V5C2 (space group P-1, no. 2) by anisotropic Eliashberg theory in PBEsol -> critical temperature within the anisotropic Migdal–Eliashberg formalism 0.2 K
Zr3In (space group Pm-3m, no. 221) by anisotropic Eliashberg theory in PBEsol -> critical temperature within the anisotropic Migdal–Eliashberg formalism 0.2 K
TiNb5C5 (space group Cm) by anisotropic Eliashberg theory in PBEsol -> critical temperature within the anisotropic Migdal–Eliashberg formalism 0.0 K
La2Pt3Si (space group Pmm2, no. 25) by anisotropic Eliashberg theory in PBEsol -> critical temperature within the anisotropic Migdal–Eliashberg formalism 2.1 K
Mg2TiIn4 (space group I4/mmm, no. 139) by anisotropic Eliashberg theory in PBEsol -> critical temperature within the anisotropic Migdal–Eliashberg formalism 0.0 K
SmPtGe (space group Pnma, no. 62) by anisotropic Eliashberg theory in PBEsol -> critical temperature within the anisotropic Migdal–Eliashberg formalism 1.5 K
PtGe2 (space group Pnnm) by anisotropic Eliashberg theory in PBEsol -> critical temperature within the anisotropic Migdal–Eliashberg formalism 0.3 K
Ag3SiS4 (space group I-42m) by anisotropic Eliashberg theory in PBEsol -> critical temperature within the anisotropic Migdal–Eliashberg formalism 4.0 K
Ti2CH (space group R-3m) by anisotropic Eliashberg theory in PBEsol -> critical temperature within the anisotropic Migdal–Eliashberg formalism 2.4 K
ordered Zr0.25Ti0.75N (space group Cmmm, no. 65) by anisotropic Eliashberg theory in PBEsol -> critical temperature within the anisotropic Migdal–Eliashberg formalism 10.5 K
low-temperature covellite (CuS) by anisotropic Eliashberg theory in PBEsol -> critical temperature within the anisotropic Migdal–Eliashberg formalism 0.0 K [measured: superconducting temperature 1.6 K]
Hf2ZrN (space group P63/mmc, no. 194) by anisotropic Eliashberg theory in PBEsol -> critical temperature within the anisotropic Migdal–Eliashberg formalism 16.3 K
Ge2Se3 (space group P-3m1, no. 164) by anisotropic Eliashberg theory in PBEsol -> critical temperature within the anisotropic Migdal–Eliashberg formalism 3.6 K
Ti3SnN2 (space group P63/mmc, no. 194) by anisotropic Eliashberg theory in PBEsol -> critical temperature within the anisotropic Migdal–Eliashberg formalism 15.4 K
Hf4GaSi (space group P4/mcc) by anisotropic Eliashberg theory in PBEsol -> critical temperature within the anisotropic Migdal–Eliashberg formalism 0.1 K
NbSiAs (space group P4/nmm, no. 129) by anisotropic Eliashberg theory in PBEsol -> critical temperature within the anisotropic Migdal–Eliashberg formalism 0.0 K [measured: superconducting temperature 8.2 K]